1. GaY4N5 in Imm2: HSE06 calculated smallest direct gap 3.048 eV
2. Ca3GeS4 in #25: HSE06 calculated smallest direct gap 1.630 eV
3. MgZn2O3 in Imm2: r2SCAN calculated smallest direct gap 1.987 eV; vs measured: MgZn2O3 (alloy, P63mc): band gap 3.99 eV (film, optical transmission)
4. Al4As4B3P3 in #160: mBEEF calculated smallest direct gap 1.029 eV
5. LuMgNO in #123, under biaxial strain of +3% in the (110) plane, other dimensions fixed: HSE06 calculated smallest direct gap 2.189 eV
6. Mg2STe4Zn3 in #160: HSEsol calculated smallest direct gap 1.495 eV
7. Cs2F4O2Os in #12, -1.2% [001] uniaxial strain: HSE06 calculated smallest direct gap 3.173 eV
8. CsMgSbBr6 in P312, at 1.5 GPa: r2SCAN calculated smallest direct gap 3.180 eV
9. CsSTeY in #160: LAK calculated smallest direct gap 2.277 eV
10. Cs2LiInCl6 in Fm-3m, at 1 GPa: AM05 calculated smallest direct gap 2.917 eV
11. BrCsF2 in #58, under an applied pressure of 8 GPa: PBEsol+D3 calculated smallest direct gap 2.912 eV
12. Cs2SbTe4Y in #10: GW (G₀W₀@r2SCAN) calculated smallest direct gap 2.050 eV
13. AlAs2B in #160, under an applied pressure of 20 GPa: PBE0 calculated smallest direct gap 2.473 eV
14. Mg2V2O7 in C2/m, -1.5% biaxial strain in the (100) plane, other dimensions held: revM11 calculated smallest direct gap 9.914 eV
15. CdMg2O4Zn in #166, under an applied pressure of 10 GPa: N12 calculated smallest direct gap 2.313 eV
16. CsScS2 in P63/mmc, -3% uniaxial strain along [1-100]: HSE06 calculated smallest direct gap 3.406 eV, energy relative to the unstrained cell 5.764 meV/atom, uniaxial stress, positive in tension -2.384 GPa